* ordered Mg₀.₅Zn₀.₅ [No. 38]: r2SCAN volume 18.0 Å³/atom
* BeTe [No. 216]: SevenNet-l3i5 (machine-learned potential) volume 22.8 Å³/atom
* IrO₈Ru₃ [No. 10]: LDA volume 10.1 Å³/atom
* AlInN₃Y [No. 156]: r2SCAN volume 11.8 Å³/atom
* OS₃Zn₄ [No. 221]: AM05 volume 14.3 Å³/atom
* tetragonal AgCs₂F₄: PET-MAD-S 1.6 (machine-learned potential) volume 20.7 Å³/atom; vs experiment: volume = 21.27 Å³/atom (diffraction)
* Co [No. 225]: LDA volume 10.1 Å³/atom; vs experiment: volume = 11.13 Å³/atom (291 K, diffraction)
* ClMnPZn [No. 160]: PBE+D3(BJ) (remark: not the ground state) volume 22.2 Å³/atom
* BiO₄P [No. 63]: SevenNet-0 (machine-learned potential) volume 13.8 Å³/atom; vs experiment: BiO4P (P21/m): volume = 13.44 Å³/atom (diffraction)
* LiCo2GaO4 [C2/m]: PBEsol volume 9.4 Å³/atom
* Sc4AlN5 [R-3m]: PBE volume 10.9 Å³/atom
* epsilon-MoO₃: vdW-DF-cx volume 12.7 Å³/atom; vs experiment: MoO3 (Pnma): volume = 12.69 Å³/atom (diffraction)